r²SCAN+U run on CaMo2O4 in Fd-3m finished: maximum on-site magnetic moment = 1.77 Bohr magnetons, J_s = 0.00 T, min(E_non-FM) − E_FM = -81 meV per magnetic atom
DFT-HSE06 run on LiScS2 in I-42d finished: volume = 22.9 A^3/atom
DFT-HSE06 run on defect stannite zinc indium selenide in No. 121 finished: computed E_gap = 1.79 eV; vs experiment: ZnIn2Se4 (I-42m): band gap 1.82 eV (film, 293 K, optical absorption)
r²SCAN+U run on Pb₄Fe₅O₁₁ in No. 82 finished: ΔH_f = -1.39 eV atom⁻¹
DFT-r2SCAN run on divanadium pentoxide (V₂O₅) in No. 4 finished: ΔH_f = -2.41 eV atom⁻¹; vs experiment: V2O5 (Pmmn): formation enthalpy -1552 kJ/mol (298 K)
G₀W₀@r²SCAN, before the exciton run on rubidium aluminium molybdate (RbAlMo₂O₈) in No. 147 finished: computed G0W0 band gap without excitonic effects = 6.99 eV
HSEsol run on BaAl₂SiTe₆ in No. 1 finished: volume = 32.9 A^3/atom
r²SCAN+rVV10 run on MnI₂·4H₂O in No. 83 finished: net magnetization = 0.00 Bohr magnetons per atom
DFT-r2SCAN run on LiCuMn₂O₆ in No. 146 finished: ΔH_f = -1.73 eV atom⁻¹
DFT-r2SCAN run on TlLaF₆ in No. 31 finished: ΔH_f = -3.24 eV atom⁻¹
r²SCAN+rVV10 run on RbTiI₃ in No. 62 finished: ρ = 4.50 g cm⁻³, energy relative to competing phases = -5 meV atom⁻¹, cohesive energy (E_coh) = 3.26 eV atom⁻¹
a study of an altermagnet's splitting in HSE06 (with r²SCAN+U's k-mesh correction) run on KMo2F7 in C2 (remark: from a coarse k-mesh) finished: average altermagnetic spin splitting (HSE06) = 0.008 eV